{"compound": "hexagonal HfMn2", "space_group": "P63/mmc", "method": "r2SCAN", "largest atomic moment [μB]": 3.19, "magnetisation [T]": 0.00, "size of the spin polarisation at Fermi level [%]": 0.00, "lead of parallel spins over the best other order [meV per magnetic atom]": -199}
{"compound": "rhombohedral Tl2NiMn2O6", "space_group": "R-3", "method": "HSE06", "remark": "the magnetic order is undecided", "largest atomic moment [μB]": 2.66, "magnetisation [T]": 0.24, "lead of parallel spins over the best other order [meV per magnetic atom]": -13}
{"compound": "juangodoyite Na2Cu(CO3)2", "method": "r2SCAN", "remark": "the magnetic order is undecided", "largest atomic moment [μB]": 0.66, "magnetisation [T]": 0.09, "lead of parallel spins over the best other order [meV per magnetic atom]": 0.0}
{"compound": "cubic Co2VAl", "space_group": "Fm-3m", "method": "r2SCAN", "largest atomic moment [μB]": 1.12, "magnetisation [T]": 0.50, "size of the spin polarisation at Fermi level [%]": 100, "lead of parallel spins over the best other order [meV per magnetic atom]": 98, "experimental value": "ordered moment = 0.92 μB (for Co), saturation moment per atom = 0.4875 μB"}
{"compound": "LaCdTl", "space_group": "P63/mmc", "method": "r2SCAN", "largest atomic moment [μB]": 0.15, "magnetisation [T]": 0.04, "size of the spin polarisation at Fermi level [%]": 23, "lead of parallel spins over the best other order [meV per magnetic atom]": 6}
{"compound": "Ni6O7", "space_group": "P-1", "method": "r2SCAN", "remark": "the magnetic order is undecided", "largest atomic moment [μB]": 1.58, "magnetisation [T]": 0.00, "lead of parallel spins over the best other order [meV per magnetic atom]": -93}
{"compound": "monoclinic Mn3Ga2O8", "space_group": "C2/m", "method": "r2SCAN", "largest atomic moment [μB]": 3.26, "magnetisation [T]": 0.00, "lead of parallel spins over the best other order [meV per magnetic atom]": -1}
{"compound": "rhombohedral MnGaAl3", "space_group": "R-3m", "method": "r2SCAN", "largest atomic moment [μB]": 1.86, "magnetisation [T]": 0.00, "size of the spin polarisation at Fermi level [%]": 0.00, "lead of parallel spins over the best other order [meV per magnetic atom]": -147}
{"compound": "A15 Nb3Ge", "method": "r2SCAN", "remark": "the magnetic order is undecided", "largest atomic moment [μB]": 0.09, "magnetisation [T]": 0.09, "size of the spin polarisation at Fermi level [%]": 9, "lead of parallel spins over the best other order [meV per magnetic atom]": 1}
{"compound": "rhombohedral NH4Fe(SO4)2", "space_group": "R3", "method": "r2SCAN+U+rVV10", "largest atomic moment [μB]": 4.07, "magnetisation [T]": 0.00, "lead of parallel spins over the best other order [meV per magnetic atom]": -4}
{"compound": "MnZrO3", "space_group": "R3c", "method": "r2SCAN+U", "largest atomic moment [μB]": 4.17, "magnetisation [T]": 0.00, "lead of parallel spins over the best other order [meV per magnetic atom]": -28}
{"compound": "tetragonal Sc4Mn4Si7", "space_group": "I4/mmm", "method": "r2SCAN", "largest atomic moment [μB]": 2.35, "magnetisation [T]": 0.00, "size of the spin polarisation at Fermi level [%]": 0.00, "lead of parallel spins over the best other order [meV per magnetic atom]": -50}
{"compound": "Ca6Co3RuO12", "space_group": "R32", "method": "r2SCAN+U", "largest atomic moment [μB]": 2.58, "magnetisation [T]": 0.00, "lead of parallel spins over the best other order [meV per magnetic atom]": -8}
{"compound": "monoclinic LiCoCrO4", "space_group": "C2/c", "method": "r2SCAN+U", "largest atomic moment [μB]": 1.71, "magnetisation [T]": 0.36, "lead of parallel spins over the best other order [meV per magnetic atom]": 2.6}
{"compound": "CaFeO2", "space_group": "P-421m", "method": "r2SCAN+U", "largest atomic moment [μB]": 3.35, "magnetisation [T]": 0.00, "lead of parallel spins over the best other order [meV per magnetic atom]": -92}
{"compound": "monoclinic Li2FeF5", "space_group": "C2/c", "method": "r2SCAN+U", "largest atomic moment [μB]": 4.06, "magnetisation [T]": 0.00, "lead of parallel spins over the best other order [meV per magnetic atom]": -18}
{"compound": "monoclinic Co2V2O7", "space_group": "P21/c", "method": "r2SCAN+U", "largest atomic moment [μB]": 2.59, "magnetisation [T]": 0.00, "lead of parallel spins over the best other order [meV per magnetic atom]": -3}
{"compound": "tetragonal FeCo5Ga4", "space_group": "P4/mmm", "method": "r2SCAN", "largest atomic moment [μB]": 3.09, "magnetisation [T]": 0.51, "size of the spin polarisation at Fermi level [%]": 5, "lead of parallel spins over the best other order [meV per magnetic atom]": 118}
{"compound": "hexagonal TiCo6Ge6", "space_group": "P6/mmm", "method": "r2SCAN", "remark": "the magnetic order is undecided", "largest atomic moment [μB]": 0.57, "magnetisation [T]": 0.00, "size of the spin polarisation at Fermi level [%]": 0.00, "lead of parallel spins over the best other order [meV per magnetic atom]": -2}
{"compound": "orthorhombic FeGa", "space_group": "Pmna", "method": "r2SCAN", "largest atomic moment [μB]": 2.56, "magnetisation [T]": 0.00, "size of the spin polarisation at Fermi level [%]": 0.00, "lead of parallel spins over the best other order [meV per magnetic atom]": -4}
{"compound": "orthorhombic V4O9", "space_group": "Pnma", "method": "r2SCAN", "largest atomic moment [μB]": 0.59, "magnetisation [T]": 0.16, "size of the spin polarisation at Fermi level [%]": 100, "lead of parallel spins over the best other order [meV per magnetic atom]": 4}
{"compound": "tetragonal Cs2CuF6", "space_group": "I4/mmm", "method": "r2SCAN", "remark": "the magnetic order is undecided", "largest atomic moment [μB]": 0.52, "magnetisation [T]": 0.07, "lead of parallel spins over the best other order [meV per magnetic atom]": 0.0}
{"compound": "MnRhSi", "space_group": "Pnma", "method": "r2SCAN", "largest atomic moment [μB]": 3.76, "magnetisation [T]": 1.07, "size of the spin polarisation at Fermi level [%]": 7, "lead of parallel spins over the best other order [meV per magnetic atom]": 4}
{"compound": "rhombohedral ZnMnSe2", "space_group": "R3m", "method": "r2SCAN", "largest atomic moment [μB]": 4.23, "magnetisation [T]": 0.00, "lead of parallel spins over the best other order [meV per magnetic atom]": -93}